WMoSe3Te, sheet by DFT (LDA) (remark: doubtful) => electron affinity 4.10 eV
In3GaSe4, atomically thin sheet by DFT-PBEsol => electron affinity 4.26 eV
monoclinic Ga2Se3(010) slab, film 5.8 angstroms in thickness by HSE06@PBE => electron affinity 3.84 eV
Ga3PAs2(010) slab (Imm2), film 17.8 angstroms in thickness by HSE06@PBE => electron affinity 3.84 eV
wurtzite ZnSe(10-10) slab (P6_3mc), film 13.8 angstroms in thickness by DFT-PBE => electron affinity 3.93 eV; vs expt.: ZnSe (F-43m): electron affinity 4.06 eV
Sb2SeTe2, atomically thin sheet, +1.2% in-plane biaxial strain by DFT-PBE => electron affinity 4.57 eV
Al8Te4SeS3, atomically thin sheet by HSE06@PBE (remark: doubtful) => electron affinity 3.52 eV
sylvite (KCl), (001) slab, film 6.2 angstroms in thickness by DFT (LDA) => electron affinity 1.43 eV; vs expt.: KCl (Fm-3m): electron affinity 0.6 eV (published photoelectric threshold minus luminescence-excitation gap)